| compound | space group | system | functional | remark | result | experiment |
|---|---|---|---|---|---|---|
| Zn2PtCa | Pnma | - | DFT (r2SCAN) | - | bulk modulus 86 GPa | - |
| Cu2Pd3Ba | P6/mmm | - | r2SCAN+rVV10 | - | bulk modulus 112 GPa | - |
| GaGeSe | R-3m | - | hybrid DFT (HSE06) | - | calculated direct band gap 1.02 eV; calculated band gap with SOC 0.97 eV | - |
| Au3Pd | I4/mmm | - | r2SCAN+rVV10 | - | bulk modulus 173 GPa | - |
| SnMgAsP(110) | I212121 | - | band alignment in G0W0 (on r2SCAN's bands) | about 0.3 eV less on a face of like energy | IP (G0W0) 6.13 eV; G0W0 electron affinity of the most stable surface 4.24 eV | - |
| BaGe | Pnma | - | r2SCAN+rVV10 | - | bulk modulus 38 GPa | - |
| CsHgNO3Cl2 | P63/mmc | - | G₀W₀@r2SCAN | - | calculated Eg (G0W0) 6.17 eV | band gap 3.1 eV |
| BiInS2 | P21/m | (150) surface | DFT (r2SCAN) | - | γ_surf 0.16 J/m^2 | - |
| cubic AlLaO3 | - | - | DFT (r2SCAN) | - | magnetic moment 0.00 Bohr magnetons per atom | - |
| Bi2O5Te | Aem2 | - | r2SCAN (on a learned potential's structures, which DFT didn't relax again where its forces were small, with any size correction from that potential's own relaxations) | - | Em (Cu_i, lowest-barrier path) 0.406 eV | - |
| La3InC | Pm-3m | - | DFT (r2SCAN) | - | magnetic moment 0.00 Bohr magnetons per atom | - |
| LiCaSb | F-43m | - | r2SCAN+rVV10 | - | magnetic moment 0.00 Bohr magnetons per atom | - |
| Sr16CdZn7P16 | P1 | - | HSEsol | - | magnetic moment 0.00 Bohr magnetons per atom | - |
| alpha-Sr2CuB2O6 | - | - | r2SCAN+U | - | bulk modulus 86 GPa | - |
| PbGaZnSb3(107) | Imm2 | - | r2SCAN+rVV10 | - | γ_surf 0.58 J/m^2 | - |
| Be2CdSe3 | Fdd2 | - | G0W0 with spin-orbit coupling | - | calculated bandgap energy 3.75 eV | - |